Formula	Space group	Theory	Remark	Result	expt.
SrCa7Mn7TiO21	P1, No. 1	r²SCAN+U	-	orbital-resolved DOS at EF for Sr 4d (eV⁻¹ per Sr atom) 0.011; orbital-resolved DOS at EF for Ca 3d (eV⁻¹ per Ca atom) 0.005; orbital-resolved DOS at EF for Mn 3d (eV⁻¹ per Mn atom) 0.24; orbital-resolved DOS at EF for Ti 3d (eV⁻¹ per Ti atom) 0.008; orbital-resolved DOS at EF for O 2p (eV⁻¹ per O atom) 0.049	-
Pr2TeS2	P-3m1	r²SCAN+rVV10	4f levels left out	convex hull distance ΔE_hull 0.0 meV atom⁻¹; crystallographic density Dx 5.35 g/cc; SOC-corrected formation energy -2.177 eV per atom	-
ScIr2Ga	P4/mmm	DFT-r2SCAN	-	R at λ = 450 nm 46 %; R at λ = 550 nm 56 %; R at λ = 633 nm 52 %; R at λ = 650 nm 51 %	-
Sc6GeSb2Se3	C2/m	DFT-r2SCAN	-	modulus of rigidity (G) 48.6 GPa; Young's modulus 120 GPa; Poisson's coefficient ν 0.24; crystallographic density Dx 5.11 g/cc; bulk modulus −V(∂P/∂V) 76.0 GPa; universal anisotropy factor AU 0.41	-
NbW4Cr	P4/mmm, No. 123	DFT-r2SCAN	-	orbital-resolved DOS at EF for Nb 4d (eV⁻¹ per Nb atom) 0.27; orbital-resolved DOS at EF for W 5d (eV⁻¹ per W atom) 0.32; orbital-resolved DOS at EF for Cr 3d (eV⁻¹ per Cr atom) 0.62	-
Ba3YNb2O9	P-3m1, No. 164	DFT-r2SCAN	-	electron occupation of the 2p subshell per oxygen atom 5.0; oxygen 2p band centre (filled states only, Fermi level at zero) -5.22 eV	-
C5H8NO4Tl	P21, No. 4	r²SCAN+rVV10 shifted to the HSE06 gap	-	optical absorption edge at 1 μm⁻¹ (direct transitions only) 5.18 eV; computed absorption edge offset above Eg 0.50 eV; optical absorption edge at 10 μm⁻¹ (direct transitions only) 5.44 eV; direct-transition absorption coefficient α(589 nm) 0.00 per μm; ideal solar cell efficiency η (thickness L = 0.5 μm, direct absorption) 0.0 %	-
NiSi3	P21/m, No. 11	DFT-r2SCAN	-	ε2 at 0.5 eV excluding the intraband (Drude) term 59; ε2 at 0.75 eV excluding the intraband (Drude) term 44; ε2 at 1 eV excluding the intraband (Drude) term 39; ε2 at 1.25 eV excluding the intraband (Drude) term 31; ε2 at 1.5 eV excluding the intraband (Drude) term 24; ε2 at 2 eV excluding the intraband (Drude) term 23	-
C20H24CdCl2N8	P-1	r²SCAN+rVV10	-	Vzz(Cd) 6.27 ×10²¹ V/m²; asymmetry parameter of the electric field gradient at Cd 0.87; Vzz(Cl) 4.86 ×10²¹ V/m²; asymmetry parameter of the electric field gradient at Cl 0.06; Cl quadrupolar coupling magnitude 9.61 MHz; Cl NQR frequency ν_NQR (highest line) 4.81 MHz	-
YBiGeO5	Pbca, No. 61	DFT-HSE06	-	computed Eg^dir 4.90 eV; computed Eg (with SOC) 4.52 eV; computed direct band gap with SOC 4.57 eV	-
CsCuInP6O18	P-1, No. 2	r²SCAN shifted to the HSE06 gap	-	principal refractive index at 589 nm approximately along b* 1.51; refractive index at 36° from [001] at a wavelength of 589 nm 1.52; refractive index at 589 nm for light polarized at 22° to a 1.55	-
SrRhGa	Pnma, No. 62	DFT-r2SCAN	-	R at λ = 450 nm 48 %; R at λ = 550 nm 53 %; R at λ = 633 nm 56 %; R at λ = 650 nm 56 %	-
BaMgBiF	P4/nmm	r²SCAN+rVV10	-	cell volume per atom 26.4 Å3/atom	-
Na8CeSi6O18	R-3m, No. 166	DFT-r2SCAN	-	cell volume per atom 12.8 Å3/atom	volume = 12.61 Å³/atom (296 K, diffraction)
MnRhSn	P63/mmc, No. 194	DFT-r2SCAN	-	R at λ = 450 nm 42 %; R at λ = 550 nm 48 %; R at λ = 633 nm 52 %; R at λ = 650 nm 53 %	-
Zn2Ti2SnO7	Cmcm, No. 63	r²SCAN + spin-orbit coupling	-	valence-band spin-splitting energy 0.00 meV; valence-band spin-splitting constant 0.00 eV Å; spin-orbit-induced spin splitting in the conduction band 0.00 meV; spin-splitting coefficient α for conduction electrons 0.00 eV Å	-
KPuIrO6	C2/m, No. 12	DFT-r2SCAN	-	μ_0M_s 0.066 T; spin polarization at the Fermi level 50 %	-
SmCoGe2	Cmcm	DFT-r2SCAN	-	average atomic basin volume of samarium from Bader analysis 18.5 Å^3; average atomic basin volume of cobalt from Bader analysis 14.1 Å^3; average atomic basin volume of germanium from Bader analysis 19.7 Å^3	-
CsPbAlTe3	Cmcm, No. 63	r²SCAN+rVV10	-	cell volume per atom 38.3 Å3/atom	-
BaNi2Zn3	Cmcm, No. 63	DFT-r2SCAN	-	Vzz(Ba) -14.9 ×10²¹ V/m²; asymmetry parameter of the electric field gradient at Ba 0.20; Ba quadrupolar coupling magnitude 85.1 MHz; Ba NQR frequency ν_NQR (highest line) 42.8 MHz; Vzz(Ni) -3.71 ×10²¹ V/m²; asymmetry parameter of the electric field gradient at Ni 0.12	-
MgTiTa	P4/nmm, No. 129	DFT-r2SCAN	-	unscreened plasma energy of the conduction electrons 3.63 eV; lowest bare plasma energy over all polarisations 2.68 eV; lowest-energy plasmon 13.94 eV; −Re(ε)/Im(ε) at a wavelength of 633 nm 0.65; solar energy absorption of an opaque layer 38 %; daylight transmittance of a 10 nm film 28 %	-
C7H14N4O5S	P1, No. 1	DFT-HSE06	-	computed energy band gap 4.86 eV	-
NiAl14	P42/mnm	DFT-r2SCAN	-	R at λ = 450 nm 86 %; R at λ = 550 nm 87 %; R at λ = 633 nm 88 %; R at λ = 650 nm 88 %	-
YPt4CuGa2	R-3m, No. 166	DFT-r2SCAN	-	Re(ε) at 633 nm -6.4; imaginary part of the relative permittivity at 633 nm 20	-
Cu(O2)F	C2221, No. 20	r²SCAN+rVV10	-	elastic stiffness constant C44 68.6 GPa; elastic stiffness constant C55 49.4 GPa; elastic stiffness constant C66 12.1 GPa	-
Pd3Cu2Si	Cmmm, No. 65	DFT-r2SCAN	-	ε2 at 3 eV excluding the intraband (Drude) term 8.5; ε2 at 5 eV excluding the intraband (Drude) term 5.6	-
Ti2MoMn3	P4/mmm, No. 123	DFT-r2SCAN	-	CIELAB lightness L* 81; CIELAB a* (+ red, − green) -1; colour coordinate b* -3; chroma in the CIE L*a*b* colour space 3	-
CsTlSiSeS2	C2/m, No. 12	r²SCAN+rVV10	-	effective electron mass at 3° to the [10−1] direction 0.74 m_e; electron mass parallel to the b-axis 1.1 m_e; effective electron mass at 19° to the [101] direction 2.0 m_e	-
MnGeOTe	P21/m, No. 11	DFT-r2SCAN	-	average atomic basin volume of manganese from Bader analysis 13.2 Å^3; average atomic basin volume of germanium from Bader analysis 15.8 Å^3; average atomic basin volume of oxygen from Bader analysis 13.8 Å^3; average atomic basin volume of tellurium from Bader analysis 33.9 Å^3	-
Mn3ZnCN	P-3m1, No. 164	DFT-r2SCAN	-	elastic stiffness constant C11 285 GPa; elastic stiffness constant C12 71.1 GPa; elastic stiffness constant C13 73.6 GPa; elastic stiffness constant C33 259 GPa; elastic stiffness constant C44 97.6 GPa; elastic stiffness constant C14 0.0 GPa	-
CaPd2In2	P4/nmm, No. 129	DFT-r2SCAN	-	R at λ = 450 nm 53 %; R at λ = 550 nm 72 %; R at λ = 633 nm 72 %; R at λ = 650 nm 72 %	-
Sc3Mg2Zr2	Cmmm, No. 65	DFT-r2SCAN	-	R at λ = 450 nm 57 %; R at λ = 550 nm 56 %; R at λ = 633 nm 57 %; R at λ = 650 nm 57 %	-